Computed values

At the r²SCAN+rVV10 level, the (0001) face of Cl2Pb2S (space group P-3m1, #164) shows an ionization potential (IP) of 6.86 eV.
According to r²SCAN, the (110) surface of LiSi2N3 (space group Cmc21) has an ionization potential (IP) of 5.67 eV.
According to r²SCAN+rVV10, the (11-20) face of AlHKSb (space group P3m1, #156) has an ionization potential (IP) of 4.40 eV.
According to r²SCAN+rVV10, the (0001) face of molybdenite (moly disulfide) (space group P63/mmc, #194) has an ionization potential (IP) of 5.71 eV. Experiment gives MoS2 (2H monolayer, P63/mmc) an ionisation energy of 6.02 eV (monolayer, UPS).
At the r²SCAN+rVV10 level, the (001) face of Cs2PdPt2Se4 (space group Fmmm, #69) shows an ionization potential (IP) of 3.42 eV.
At the r²SCAN+rVV10 level, the (10-10) face of C2Na2Pt (space group P-3m1, #164) shows an ionization potential (IP) of 2.96 eV.
At the r²SCAN+rVV10 level, the (0001) face of ILi3Te (space group P-3m1, #164) shows an ionization potential (IP) of 4.30 eV.
According to r²SCAN+rVV10, the (0001) face of ilmenite-type CuO3V (space group R-3, #148) has an ionization potential (IP) of 4.87 eV.